Computed values

| formula | symmetry | case | theory | remark | result | expt. |
|---|---|---|---|---|---|---|
| TaNb2MoCo2 | Fmm2 | - | r2SCAN meta-GGA | - | calculated band gap 0.00 eV | - |
| B2 CoGa | Pm-3m | -1% uniaxial strain along [001] | HSE06 hybrid DFT | - | calculated band gap 0.00 eV | - |
| BeCu2GeTe2Se2 | C2 | - | DFT-LDA | doubtful: it includes the strain energy of another functional's geometry | energy of mixing from BeCu2GeTe4 and BeCu2GeSe4 in the I-4 structure 23.27 meV/atom | - |
| m-GaTe | - | +3% uniaxial strain along [010] | DFT-LDA | - | calculated smallest direct gap 0.623 eV | unstrained GaTe (layered, C2/m): band gap 1.8 eV (0 K) |
| ordered Ba₀.₈Sr₀.₂Te | R-3m | - | r2SCAN meta-GGA | without LO-TO splitting | highest zone-center phonon 144 cm⁻¹ | - |
| SnZr₄C₂Sb | P-6m2 | - | DFT (PBEsol) | - | lattice constant a 3.372 Å; lattice constant c 14.25 Å; density 7.448 g/cm³; mean distance to the nearest neighbour 2.486 Å | - |
| Mo3Cr | Pm-3n | - | DFT-LDA | - | calculated band gap 0.00 eV | - |
| MnP-type VS | - | +1% biaxial strain in the (001) plane, other dimensions held | HSE06 hybrid DFT | - | density of states within about 0.2 eV of the Fermi level 0.356 states/eV per atom; energy relative to the unstrained cell 2.502 meV/atom; mean in-plane stress, positive in tension 2.859 GPa | - |
| Heusler SnFe₂Ti | - | - | HSE06 hybrid DFT | - | lattice constant a 5.965 Å; density 8.710 g/cm³; mean distance to the nearest neighbour 2.583 Å; shortest distance from Fe to its first shell of neighbours 2.583 Å; longest distance from Fe to its first shell of neighbours 2.583 Å | a = 6.074 Å (diffraction) |
| Sc3GaN4 | Pmmm | +0.8% biaxial strain in the (010) plane | r2SCAN meta-GGA | - | energy relative to the unstrained cell 1.714 meV/atom; mean in-plane stress, positive in tension 3.280 GPa | - |
| ordered GaAlTe₂.₅S₀.₅ | Cm | - | rSCAN | doubtful: it includes the strain energy of another functional's geometry | energy of mixing from GaAlS3 and GaAlTe3 in the Cmc21 structure 35.82 meV/atom | - |
| ordered Mg₀.₄Zn₀.₆Se₀.₄Te₀.₆ | R3m | - | PET-MAD-S 1.6 (machine-learned potential) | - | lowest optical phonon at the zone centre (negative if imaginary) 30.04 cm⁻¹; mean lattice thermal conductivity at 300 K 8.902 W/(m K); lattice thermal conductivity across the c axis at 300 K 10.15 W/(m K); mean lattice thermal conductivity at 300 K with a single isotope of each element 9.282 W/(m K) | - |
| Bi₂S₂Se | R-3m | +1.6% uniaxial strain along [1-100], other dimensions held | CAM-B3LYP | - | calculated band gap 4.07 eV | - |
| CdSe | Fm-3m | -1.2% biaxial strain in the (110) plane | HSE06 hybrid DFT | - | lowest optical phonon at the zone centre (negative if imaginary) 81.17 cm⁻¹ | - |
| ordered Mg₀.₇₅Zn₀.₂₅O | P-6m2 | +0.75% biaxial strain in the (0001) plane | DFT-LDA | - | volume 11.0 Å³ per atom | - |
| ordered Si₀.₆₂₅Ge₀.₃₇₅ | P1 | - | MS-PBEl | - | density of states within about 0.2 eV of the Fermi level 0.075 states/eV per atom | - |